Formula & Symmetry & Case & Method & Result & expt. \\
\hline
Ba$_3$Mn$_{10}$O$_{17}$ & R$\bar{3}$m, no. 166 & - & PBE+U & lattice constant a 5.954 Å; lattice constant c 38.68 Å & - \\
Te & Cmmm, no. 65 & - & PBE+D3 & computed band gap 0.00 eV & Te (hexagonal, P3121): band gap = 0.34 eV \\
PbTeO$_3$ & P2$_1$/m, no. 11 & - & r²SCAN+rVV10 & hole mass (harmonic mean over directions) 2.281 m_e & - \\
matlockite-type BaFBr & - & -2.4% uniaxial strain along [110] & PBEsol & volume 24.2 Å³ per atom & unstrained BaFBr (P4/nmm): volume = 25.20 Å³/atom (diffraction) \\